[EV93] Hg2 S1 Se3 Zn2 (R3m, no. 160): electron band mass = 0.06 m₀
[EV93] C8H6F4 (P-1) (remark: doubtful): electron band mass = 2.85 m₀
[r²SCAN] Al2PSb (P3m1): C33 = 149.3 GPa, C44 = 31.06 GPa, ν (Hill average) = 0.261, theoretical Vickers hardness (Hv, empirical model) = 5.857 GPa, aggregate compressional wave velocity VP = 5.882 km s⁻¹, transverse sound velocity vt of the polycrystalline aggregate = 3.344 km s⁻¹
[r²SCAN+D4] In5 Sb1 Te9 (P31m, no. 157): density of states within about 0.4 eV of the Fermi energy = 0.225 states/eV per atom
[GGA-PBEsol] Ni2 Sc3 Zr1 (P4/mmm, no. 123): density of states within about 0.2 eV of the Fermi energy = 1.051 states/eV per atom, Hill-averaged shear modulus GH = 35.74 GPa, polycrystalline Young's modulus (Hill) = 95.42 GPa, C11 = 152.7 GPa, C12 = 63.48 GPa, C13 = 83.72 GPa
[r²SCAN+SOC] In4 N1 P3 (P3m1, no. 156): calculated bandgap = 0.00 eV
[GGA-PBEsol] As1 Ga2 Sb1 (R3m, no. 160), biaxially strained by +1% in the (10-10) plane: atomic volume = 26.0 Å3/atom
[r²SCAN] As2 Ba1 Zn2 (P-3m1, no. 164), biaxially strained by +2% in the (0001) plane: atomic volume = 24.8 Å3/atom [measured: unstrained As2 Ba1 Zn2 (Pnma): volume 23.19 Å³/atom (diffraction)]
[GGA-PBEsol] Mn1 W5 (Cmmm, no. 65), spins antiparallel between neighbouring (110) planes: atomic volume = 14.9 Å3/atom
[PET-OMat-S (machine-learned potential)] Ba2 O6 Ti1 W1 (Fm-3m, no. 225): atomic volume = 13.7 Å3/atom
[r²SCAN] Ag1 Bi1 Sn1 (P4/nmm, no. 129): atomic volume = 27.3 Å3/atom
[PET-MAD-S 1.6 (machine-learned potential)] Cd2 S1 Se2 Sn1 (P-3m1, no. 164): C44 = 30.33 GPa, ν (Hill average) = 0.312, aggregate compressional wave velocity VP = 3.974 km s⁻¹, transverse sound velocity vt of the polycrystalline aggregate = 2.078 km s⁻¹, Debye temperature from elastic wave velocities = 242.2 K
[SevenNet-0 (machine-learned potential)] Ag2CaSiS4 (Pmn21), +3% biaxial strain in the (001) plane: atomic volume = 24.2 Å3/atom
[r²SCAN+rVV10] Co3 Pd2 Si5 (P4/mmm, no. 123): density of states within about 0.2 eV of the Fermi energy = 0.697 states/eV per atom
[HISS] F4 Sn1 (C2/c, no. 15), under 4 GPa: electron band mass = 0.53 m₀
[PET-OMat-S (machine-learned potential)] Ge1 Pt5 (Cmmm, no. 65) (remark: without LO-TO splitting): maximum zone-center phonon frequency (no LO-TO splitting) = 174 cm^-1
[rev-vdW-DF2] Sb4As2TeS3 (Cm): atomic volume = 25.9 Å3/atom
[r²SCAN] Zr4IrRh3As4 (P-43m): hole eff. mass (directional harmonic avg.) = 0.319 m₀, Hill-averaged shear modulus GH = 64.72 GPa, polycrystalline Young's modulus (Hill) = 171.4 GPa, C11 = 231.7 GPa, C12 = 128.3 GPa
[HSE12s] As2 Cr1 Mo1 (Pmc2_1, no. 26), under 4 GPa: density of states within about 0.2 eV of the Fermi energy = 0.386 states/eV per atom
[r²SCAN] Cu3 In8 Ir1 (Pm-3m, no. 221): unit-cell parameter a = 6.315 Å, mass per unit volume = 8.582 g/cm^3, average nearest-neighbor distance ⟨dNN⟩ = 2.734 Å
[r²SCAN] Ni5 Pd1 Se2 Te6 (R3m, no. 160), ε_biax = +2% in the (0001) plane, all other strains zero: calculated bandgap = 0.00 eV
[WC] cubic CaSiO3 perovskite (Pm-3m, no. 221), biaxially strained by -1.5% in the (001) plane: electron band mass = 0.51 m₀
[LDA] Al4Se3S (P3m1): hole eff. mass (directional harmonic avg.) = 0.475 m₀
[rev-vdW-DF2] Bi4SeSTe4 (C2/m), C2/m order with 67% unlike pairs: atomic volume = 32.4 Å3/atom
[r²SCAN+rVV10] TiIr (Pm-3m) (remark: doubtful): average electron speed at the Fermi level = 2.932 10⁵ m/s
[optB88-vdW] Cu1 Mg3 Rh1 Y3 Zn1 (P-62c, no. 190), [1-100], [11-20] shear strain component = +2.25%: density of states within about 0.4 eV of the Fermi energy = 0.727 states/eV per atom
[rev-vdW-DF2] Sn2 Te6 Zr1 (P-31c, no. 163): calculated bandgap = 0.00 eV
[GGA-PBEsol] cubic SrTaO3, biaxially strained by +3% in the (110) plane: calculated bandgap = 0.00 eV
[HSE] Ni2 Pu1 Si2 (I4/mmm, no. 139): magnetization M = 0.00 μB per atom
[r²SCAN] Ba3CoNb2O9 (P-3m1), +4.5% shear strain between [0001] and [11-20]: magnetization M = 0.20 μB per atom [measured: unstrained Ba3CoNb2O9 (P-3m1): saturation moment per atom 0.1 μB (powder, in a saturating field, 0.5 K, SQUID magnetometry)]
[HSE06+D3] C6H6In2F2O4 (P-1, no. 2), under 2 GPa: calculated bandgap = 4.30 eV
[r²SCAN] orthorhombic MnCoSi (Pnma, no. 62): unit-cell parameter a = 5.765 Å, b lattice parameter = 3.705 Å, c = 6.748 Å, mass per unit volume = 6.540 g/cm^3, average nearest-neighbor distance ⟨dNN⟩ = 2.344 Å, minimum first-shell distance around Si = 2.244 Å [measured: a = 5.869, b = 3.687, c = 6.854 Å (orthorhombic Pnma, 300 K, neutron powder diffraction, on the paper's own axes)]